Computed values

Experiment gives FeS (P4/nmm) a density of 4.3 g/cm³ (mackinawite, natural mineral, minor Ni, calculated from X-ray cell) and a = 3.674, c = 5.033 Å (diffraction). According to rVV10, mackinawite (FeS) [P4/nmm] has a density of 4.456 g/cm³, a mean distance to the nearest neighbour of 2.183 Å, a lattice constant a of 3.614 Å, a lattice constant c of 5.017 Å and a mean distance from the S site to its 4 nearest neighbours of 2.183 Å.
According to DFT (PBEsol), BaMgHfZrO6 [Pmmm] has a density of 6.289 g/cm³, a mean distance to the nearest neighbour of 2.219 Å, a lattice constant a of 4.108 Å, a lattice constant b of 5.819 Å, a lattice constant c of 5.824 Å and a mean distance from the Mg site to its 12 nearest neighbours of 2.890 Å.
Experiment gives ZnTe (F-43m) a density of 5.51 g/cm³ (300 K). According to DFT (LDA), ZnTe [P63/mmc] has a density of 5.885 g/cm³, a mean distance to the nearest neighbour of 2.559 Å, a lattice constant a of 4.432 Å, a lattice constant c of 6.401 Å and a mean distance from the Zn site to its 3 nearest neighbours of 2.559 Å.
At the DFT (PBEsol) level, LiRuY2 [Fm-3m] shows a density of 5.860 g/cm³, a mean distance to the nearest neighbour of 2.974 Å, a lattice constant a of 6.868 Å and a mean distance from the Y site to its 8 nearest neighbours of 2.974 Å.
At the DFT (PBE) level, CrNiTi2O6 [R3] (remark: not the ground state) shows a density of 4.909 g/cm³, a mean distance to the nearest neighbour of 1.937 Å, a lattice constant a of 5.052 Å, a lattice constant c of 13.88 Å and a mean distance from the Cr site to its 6 nearest neighbours of 2.011 Å.
Experimentally, unstrained Co9S8 (pentlandite, Fm-3m) has a density of 5.34 g/cm³ (X-ray cell). At the DFT (r2SCAN) level, Co9S8 [Fm-3m] ((110)-plane biaxial strain: -0.75%) shows a density of 5.750 g/cm³, a mean distance to the nearest neighbour of 2.119 Å, a shortest distance from S to its first shell of neighbours of 2.072 Å, a longest distance from S to its first shell of neighbours of 2.317 Å and a strain normal to the (110) plane of 0.608 %.
At the DFT (PBEsol) level, AgNbO2S [Ima2] shows a density of 5.877 g/cm³, a mean distance to the nearest neighbour of 2.070 Å, a lattice constant a of 7.261 Å, a lattice constant b of 7.231 Å, a lattice constant c of 5.701 Å and a mean distance from the Ag site to its 2 nearest neighbours of 2.377 Å.
According to DFT (PBE), Ga2AlP2Sb [P3m1] has a density of 4.086 g/cm³, a mean distance to the nearest neighbour of 2.431 Å, a lattice constant a of 4.055 Å, a lattice constant c of 9.991 Å and a mean distance from the P site to its 4 nearest neighbours of 2.435 Å.
At the DFT (PBE) level, CaSnO2Se [Amm2] shows a density of 4.936 g/cm³, a mean distance to the nearest neighbour of 2.353 Å, a lattice constant a of 5.342 Å, a lattice constant b of 5.850 Å, a lattice constant c of 5.808 Å and a mean distance from the Sn site to its 2 nearest neighbours of 2.064 Å.
At the DFT (PBE) level, Sr2BiH [P4/mmm] shows a density of 5.013 g/cm³, a mean distance to the nearest neighbour of 2.871 Å, a lattice constant a of 5.332 Å, a lattice constant c of 4.488 Å and a mean distance from the Bi site to its 8 nearest neighbours of 3.485 Å.
In experiments on unstrained CuI (F-43m), the density is 5.63 g/cm³ (298 K). At the DFT (PBE) level, gamma-CuI [F-43m] (+1% biaxial strain in the (111) plane) shows a density of 5.478 g/cm³ and a longest distance from I to its first shell of neighbours of 2.659 Å.
According to DFT (PBEsol), ZrSi2NbN4 [Cmmm] has a density of 5.797 g/cm³, a mean distance to the nearest neighbour of 2.178 Å, a lattice constant a of 6.168 Å, a lattice constant b of 8.862 Å, a lattice constant c of 3.106 Å and a mean distance from the Si site to its 6 nearest neighbours of 2.198 Å.
According to DFT (PBE), FeNiO2 [Fd-3m] (remark: not the ground state) has a density of 6.221 g/cm³, a mean distance to the nearest neighbour of 2.134 Å and a lattice constant a of 8.554 Å.
At the DFT (PBEsol) level, Ta6GeSi [Pm-3] ((110)-plane biaxial strain: -0.5%) shows a density of 15.01 g/cm³, a mean distance to the nearest neighbour of 2.596 Å, a shortest distance from Ge to its first shell of neighbours of 2.841 Å, a longest distance from Ge to its first shell of neighbours of 2.860 Å and a strain normal to the (110) plane of 0.482 %.
At the rev-vdW-DF2 level, MgCuO2 [P4mm] (at 8 GPa) shows a density of 4.656 g/cm³, a mean distance to the nearest neighbour of 1.937 Å, a shortest distance from O to its first shell of neighbours of 1.919 Å, a longest distance from O to its first shell of neighbours of 2.013 Å and a change in volume of -18.47 %.
At the DFT (PBE) level, SiTeO4 [Cmmm] shows a density of 5.408 g/cm³, a mean distance to the nearest neighbour of 1.881 Å, a lattice constant a of 6.695 Å, a lattice constant b of 6.757 Å, a lattice constant c of 2.982 Å and a mean distance from the Si site to its 6 nearest neighbours of 1.851 Å.
At the DFT (PBEsol) level, CdZnTe2 [P3m1] shows a density of 5.798 g/cm³, a mean distance to the nearest neighbour of 2.679 Å, a lattice constant a of 4.421 Å, a lattice constant c of 7.326 Å and a mean distance from the Te site to its 4 nearest neighbours of 2.723 Å.
At the DFT (PBE) level, Ga4AlAsPSb3 [P1] (ordered P1 structure with 60% unlike-atom pairs) shows a density of 4.845 g/cm³, a mean distance to the nearest neighbour of 2.530 Å, a lattice constant a of 7.301 Å, a lattice constant b of 8.461 Å and a lattice constant c of 9.443 Å.
At the DFT (PBEsol) level, Mo4Cr3N7 [C2/m] shows a density of 8.126 g/cm³, a mean distance to the nearest neighbour of 2.053 Å, a lattice constant a of 9.794 Å, a lattice constant b of 4.141 Å, a lattice constant c of 6.548 Å and a β of the conventional cell of 101.0 °.
According to rev-vdW-DF2, Ti2Mo2SeTe7 [P3m1] has a density of 6.848 g/cm³, a mean distance to the nearest neighbour of 2.720 Å, a lattice constant a of 3.596 Å, a lattice constant c of 27.28 Å and a mean distance from the Ti site to its 6 nearest neighbours of 2.720 Å.
According to DFT (PBEsol), Na6NP [P-6m2] has a density of 1.909 g/cm³, a mean distance to the nearest neighbour of 2.640 Å, a lattice constant a of 4.718 Å, a lattice constant c of 8.252 Å and a mean distance from the P site to its 5 nearest neighbours of 2.748 Å.
In the lab, unstrained GaAs (zincblende, F-43m) shows a density of 5.316 g/cm³ (300 K). According to DFT (PBE), zinc-blende GaAs [F-43m] ((001)-plane biaxial strain: -1.5%) has a density of 5.152 g/cm³, a mean distance to the nearest neighbour of 2.474 Å, a shortest distance from As to its first shell of neighbours of 2.474 Å, a longest distance from As to its first shell of neighbours of 2.474 Å and a strain normal to the (001) plane of 1.252 %.
In experiments on Mo3Al (Pm-3n), the density is 8.619 g/cm³ (X-ray) and a = 4.95 Å (A15). According to DFT (PBEsol), A15 Mo3Al [Pm-3n] has a density of 8.771 g/cm³, a mean distance to the nearest neighbour of 2.533 Å, a lattice constant a of 4.922 Å and a mean distance from the Mo site to its 14 nearest neighbours of 2.860 Å.
As measured, SiSSe (phase not stated) has a density of 2.63 g/cm³ (orthorhombic, shock-synthesised). At the PBE+D3(BJ) level, SiSSe [P3m1] shows a density of 3.985 g/cm³, a mean distance to the nearest neighbour of 2.375 Å, a lattice constant a of 3.376 Å, a lattice constant c of 5.874 Å and a mean distance from the Si site to its 6 nearest neighbours of 2.389 Å.